DFT results

With HSE, we obtain for Ti6Nb2CN (Fm-3m) a ΔEf of -0.58 eV atom⁻¹.
Calculations on orthorhombic SnCd2O4 with r²SCAN yield a largest normal-mode wavenumber at the simulation cell's Brillouin-zone center of 611.3 cm^-1.
Calculations on HgCd2S2Te (P3m1) with HISS yield a computed Eg (direct) of 0.446 eV and a hole effective mass (harmonic mean over directions) of 0.223 m_0.
Calculations on cubic AlPO4 (F-43m) (in the AlVO4 lattice) with HSE yield a computed VBM–CBM gap of 6.11 eV. In experiments on unstrained AlPO4 (phase not stated), the optical gap is 8.1 eV.
Calculations on tetragonal PdMoZr2 (P4/mmm) with r²SCAN yield an atomic volume of 18.5 Å3/atom.
With MACE-MPA-0 (machine-learned potential), we obtain for tetragonal SnZrO4 (I41md) (remark: without LO-TO splitting) a highest Γ-point phonon frequency of 729 cm^-1.
Calculations on CoPt8 (I4/mmm) (at 5 GPa) with r²SCAN yield a spin polarization around the Fermi energy of -17.49 % and a largest local spin magnetic moment μ_spin of 2.325 Bohr magnetons.
Calculations on Sc5YN6 (P2/m) with rMS-RPBEl (remark: doubtful: the gap is so narrow that the bands may be inverted) yield a conduction-band effective mass of 0.21 m_0.
Calculations on monoclinic GaSc4N5 (C2/m) with HSE yield a computed VBM–CBM gap of 1.46 eV.
Calculations on tetragonal AuMoTi (P4/nmm) with GGA-PBEsol yield an electrical resistivity at 300 K of 14.4 μΩ cm.
Calculations on tetragonal CuCeOTe (P4/nmm) with mBEEF yield a largest local spin magnetic moment μ_spin of 0.924 Bohr magnetons.
With r²SCAN, we obtain for tetragonal Pb2SeTe (I-42d) an atomic volume of 43.9 Å3/atom.
Calculations on trigonal Al2GaNP2 (P3m1) ((0001) biaxial strain, ε = -0.5%) with PET-OMAD-S (machine-learned potential) yield an E(ε) − E(0) of 0.519 meV atom⁻¹ and a half-trace of the in-plane stress tensor (compression negative) of -0.994 GPa.
With evGW0@r2SCAN, we obtain for Sn2PtS3Se3 (P3m1) (at 2 GPa) a computed Eg (direct) of 1.735 eV.
Calculations on monoclinic SnBa4SiSe8 (Pm) with r2SCAN+rVV10 (remark: doubtful) yield a hole effective mass (harmonic mean over directions) of 0.435 m_0.
Calculations on cubic GaAuZr (F-43m) with GW (G0W0@r2SCAN) yield a computed VBM–CBM gap of 0.89 eV.
Calculations on rhombohedral Sn5S4Se (R-3m) with r²SCAN (remark: without LO-TO splitting) yield a highest Γ-point phonon frequency of 224 cm^-1.
With GGA-PBEsol, we obtain for monoclinic InAl3S6 (Cm) ((001) biaxial strain, ε = +1%) a softest optical mode frequency at q = 0 (negative if unstable) of 58.62 cm^-1, a ⟨ε∞⟩ of 4.548 and a n∞ (orientational average) of 2.133.
Calculations on cubic Zr3Mg (Pm-3m) with SCAN yield an atomic volume of 22.3 Å3/atom.
Calculations on triclinic GaAlIn2B2N6 (P1) with GGA-PBEsol (remark: without LO-TO splitting) yield a highest Γ-point phonon frequency of 1276 cm^-1.
With r²SCAN, we obtain for La2GaSi2 (Immm) a near-Fermi-level density of states (DOS, window half-width ≈ 0.2 eV) of 0.636 states/eV per atom, a direction-averaged ωp of 3.664 eV and a bulk resistivity × MFP, directional mean of 18.18 10⁻¹⁶ Ω m².
Calculations on cubic Ga2La (Fd-3m) with optB88-vdW yield an atomic volume of 22.3 Å3/atom. Measurements on Ga2La (P6/mmm) find a volume of 23.79 Å³/atom (diffraction).
Calculations on orthorhombic RuB2 ((100) biaxial strain, ε = +1%) with r2SCAN+SOC yield an atomic volume of 9.1 Å3/atom. Experimentally, unstrained RuB2 (Pmmn) has a volume of 8.97 Å³/atom (diffraction).
Calculations on tetragonal ZnIn2SiTe4 (I-42m) with SevenNet-0 (machine-learned potential) yield an atomic volume of 31.2 Å3/atom.